Al₆PAs₂Sb₃ (P3m1, No. 156), biaxially strained by +1.5% in the (0001) plane
functional: PET-OMat-S (machine-learned potential)
strain energy per atom: 4.393 meV per atom
average in-plane stress (tensile positive): 1.752 GPa

PbCd₂S₃ (Imm2, No. 44)
functional: PBEsol
remark: doubtful
hole effective mass m_h* harmonically averaged over directions: 1.220 mₑ

germanium carbide (GeC) (R-3m, No. 166), under 1.5 GPa pressure
functional: PBE+D3(BJ)
atomic volume: 14.8 Å³/atom

Mo₂Se₃Te (P3m1, No. 156)
functional: PBE+D3(BJ)
atomic volume: 20.8 Å³/atom

CuC₂N₂Se₂ (P-1, No. 2)
functional: PBE+D3(BJ)
enthalpy of formation: 0.40 eV per atom

iron monoantimonide (FeSb) (P6₃/mmc, No. 194)
functional: PBE
remark: doubtful: the average over energy may be far from the value at the Fermi level itself, and can even change the other way
density of states within about 0.4 eV of the Fermi energy: 1.358 states/eV per atom

NaLiBr₂ (P4/mmm, No. 123)
functional: LDA
conduction-band effective mass: 0.31 mₑ

MnCoAgSn (F-43m, No. 216)
functional: PBEsol
computed band gap: 0.00 eV

Ti₈CN₇ (Cmmm, No. 65), biaxially strained by +1% in the (001) plane
functional: PET-OMat-S (machine-learned potential)
strain energy per atom: 3.377 meV per atom
average in-plane stress (tensile positive): 5.480 GPa

W₇Ta (C2/m, No. 12)
functional: PBEsol
density of states within about 0.2 eV of the Fermi energy: 0.388 states/eV per atom

Ge8SSe7 (Pm), +3% biaxial strain in the (001) plane, other dimensions held
functional: rev-vdW-DF2
average nearest-neighbor distance: 2.562 Å
minimum first-shell distance around Ge: 2.433 Å
longest center-to-vertex distance in the Ge coordination polyhedron: 2.638 Å

Li₂BiNbO₆ (R3, No. 146)
functional: MACE-MPA-0+D3(BJ) (machine-learned potential)
atomic volume: 11.3 Å³/atom

LiMg₆MnO₈ (P4/mmm, No. 123), biaxially strained by -1% in the (100) plane
functional: PBEsol
unit-cell edge length c: 8.315 Å
ρ: 3.818 g/cm³
average nearest-neighbor distance: 2.006 Å
minimum first-shell distance around Li: 2.077 Å
longest center-to-vertex distance in the Li coordination polyhedron: 2.257 Å
(100) out-of-plane strain: 0.714 %

rhombohedral barium metatitanate, [0001] axis strained uniaxially by +2%
functional: GW (G0W0 from LDA)
computed minimum direct energy gap: 5.010 eV
experimental value: unstrained BaTiO3 (tetragonal, P4mm): smallest direct gap = 3.05 eV (single crystal, 298 K, from k^2 extrapolation, optical absorption edge)

Pb2ZrTiO6 (P4mm), +2.4% biaxial strain in the (001) plane, other dimensions held
functional: r²SCAN
remark: doubtful
conduction-band effective mass: 0.99 mₑ

TiTaAl₆ (C2/m, No. 12)
functional: PBEsol
computed band gap: 0.00 eV

BaSrHf2O6 (P4/mmm)
functional: PBEsol
conduction-band effective mass: 0.45 mₑ

In₅GaSe₆, isolated sheet, in-plane ε_xx = ε_yy = -1.5%
functional: r²SCAN
remark: doubtful
ionization potential (IP): 6.27 eV

vacancy-ordered double perovskite Cs2PtCl6 (Fm-3m), +1% uniaxial strain along [111]
functional: HSE06@PBE
computed minimum direct energy gap: 3.419 eV
experimental value: unstrained Cs2PtCl6 (Fm-3m): optical gap = 2.16 eV (powder)

HgBiO₂ (P6₃/mmc, No. 194), under 6 GPa pressure
functional: PBE
computed band gap: 0.00 eV

TiNbO₄ (Pca2₁, No. 29), biaxially strained by -3.6% in the (100) plane
functional: PBEsol
magnetic moment: 0.10 Bohr magnetons per atom

carbon (C), isolated sheet, in-plane ε_xx = ε_yy = +1.6%
functional: LCBOP (force field)
frequency of the lowest Γ-point optical mode (negative values denote imaginary frequencies): 829.0 1/cm

zinc germanium dinitride (ZnGeN₂) (Ima2, No. 46)
functional: PET-OMAD-S (machine-learned potential)
remark: without LO-TO splitting
highest-frequency Γ mode without LO–TO splitting: 866 1/cm
experimental value: ZnGeN2 (Pna21): highest zone-centre phonon = 785.9 cm⁻¹ (single crystal, polarized micro-Raman)

anti-Ruddlesden–Popper Ba₄As₂O, +2.4% (100) biaxial strain, out-of-plane dimension fixed
functional: PBEsol
remark: doubtful
strain energy per atom: 11.48 meV per atom

WSSe, isolated sheet
functional: PBE
remark: doubtful
work function Φ: 4.90 eV

Li₂TiTeO₆ (Pmm2, No. 25)
functional: CHGNet 0.3.0 (machine-learned potential)
isotropic shear modulus μ (Hill approximation): 45.29 GPa
polycrystalline Young's modulus (Hill): 116.7 GPa
Poisson's ratio (Hill): 0.288
v_L (polycrystal): 6.206 km s⁻¹
S-wave velocity of the polycrystalline material: 3.387 km s⁻¹
θ_D^el: 491.2 K

BaSc₂HfO₆ (P4/mmm, No. 123)
functional: PBEsol
atomic volume: 12.6 Å³/atom

inverse trirutile Cr₂WO₆
functional: PBE+U
a-axis length: 4.657 Å
unit-cell edge length c: 9.103 Å
experimental value: a = 4.583, c = 8.853 Å (4 K, neutron powder diffraction)

Zn2GaAl3O8 (R-3m)
functional: PBE
remark: doubtful: it includes the strain energy of another functional's geometry
enthalpy of formation: -2.37 eV per atom

Mg₂ZnO₃ (Immm, No. 71), biaxially strained by -0.8% in the (010) plane
functional: rigid-ion Morse (force field)
strain energy per atom: 1.294 meV per atom
average in-plane stress (tensile positive): -2.827 GPa

Ru6PtNiSi4 (Pm)
functional: PBE
ρ: 10.19 g/cm³
average nearest-neighbor distance: 2.441 Å
a-axis length: 5.296 Å
b lattice parameter: 4.019 Å
unit-cell edge length c: 7.445 Å
conventional-cell β: 90.70 °

Mg4SSe3 (Pm), -2.4% uniaxial strain along [001]
functional: SevenNet-0 (machine-learned potential)
atomic volume: 25.8 Å³/atom